DFT results

r2SCAN meta-GGA predicts that LaZrNO2 [Pmma] (at 2.5 GPa) (remark: doubtful) has a hole effective mass m_h* harmonically averaged over directions of 0.662 mₑ.

GGA-PBEsol gives Fe₂BiLaO₆ [R3] (spins ferromagnetic) a net magnetization of 0.60 μB/atom.

MACE-MPA-0+D3(BJ) (machine-learned potential) gives ordered Al₁.₅Ga₀.₅Se₃ [R3] a formation energy of -0.73 eV/atom.

GGA-PBEsol predicts that InGa3O6 [R32] has a density ρ of 6.671 g/cc, a mean NN distance of 1.958 Å, an a-axis length of 5.136 Å and a unit cell dimension c of 27.46 Å.

GFN1-xTB (tight binding) gives ordered MoS₀.₂₅Se₁.₇₅ [Pm] (+1.5% biaxial strain in the (001) plane) (remark: doubtful: it relaxed to a cell whose proportions differ from the given one's by over 8%) a hole effective mass m_h* harmonically averaged over directions of 1.234 mₑ, an elastic strain energy of 4.378 meV/atom and a half-trace of the in-plane stress tensor (compression negative) of 2.268 GPa.

GGA-PBE gives Ba2ZrPbO6 [P4/mmm] (+1% biaxial strain in the (110) plane) an a-axis length of 6.046 Å, a unit cell dimension c of 4.331 Å, a density ρ of 7.021 g/cc, a mean NN distance of 2.297 Å, a shortest O–neighbor distance in the first coordination shell of 2.076 Å and a longest center-to-vertex distance in the O coordination polyhedron of 2.208 Å.

PET-OMAD-S (machine-learned potential) gives Sc₂AgNaTe₄ [P4/mmm] a cell volume per atom of 25.6 A^3/atom.

PBE0@PBE predicts that Te2GeO6 [P21/c] (+3% uniaxial strain along [001]) has a computed E_g^dir of 6.113 eV.

Experimentally, Si (Fd-3m) has a shear modulus of 66.2 GPa, a Young's modulus of 169 GPa (along cantilever length), a C11 of 165.7 GPa (diamond cubic, single crystal, 300 K, picosecond acoustics phonon imaging), a C12 of 64 GPa (single crystal, 300 K) and a C44 of 80 GPa (cubic, single crystal, 298 K, adiabatic). GGA-PBEsol gives diamond cubic Si [Fd-3m] a Voigt–Reuss–Hill shear modulus of 61.59 GPa, a VRH Young's modulus of 151.6 GPa, a C11 of 156.4 GPa, a C12 of 62.39 GPa and a C44 of 73.80 GPa.

DFT-LDA predicts that delta-WN [P6̄m2] (-1% biaxial strain in the (0001) plane) has a strain component in the direction normal to (0001) of 0.694 %.

DFT-LDA gives ordered Cd₀.₁₂₅Hg₀.₂₅Zn₀.₆₂₅S [Pm] an a-axis length of 6.767 Å, a unit-cell parameter b of 3.853 Å, a unit cell dimension c of 12.70 Å, a density ρ of 5.499 g/cc, a mean NN distance of 2.334 Å and a lattice angle β of the conventional cell of 90.11 deg.

When unstrained GaLiO2 (orthorhombic, Pna21) is measured, the band gap is 5.6 eV. r2SCAN meta-GGA gives alpha-GaLiO₂ [R3̄m] (+2.4% uniaxial strain along [11-20]) a computed band gap of 4.61 eV.

r2SCAN+rVV10 gives Ga₂B₄N₅As [Cm] a mean radius of the first coordination shell around the gallium site of 1.848 Å.

GGA-PBEsol gives Nb₂LaKO₆ [P4/mmm] a cell volume per atom of 12.9 A^3/atom.

GGA-PBEsol predicts that AgCuCoSn [Pmm2] (+3% shear strain between [010] and [100]) has an average DOS within approximately ±0.2 eV of the Fermi level of 0.476 states/eV per atom, an elastic strain energy of 2.586 meV/atom and a τ_shear of 1.822 GPa.

r2SCAN meta-GGA predicts that MgHf2O5 [Cmcm] (-2.4% uniaxial strain along [010], other dimensions held) has an elastic strain energy of 7.319 meV/atom and a tension-positive uniaxial stress of -7.205 GPa.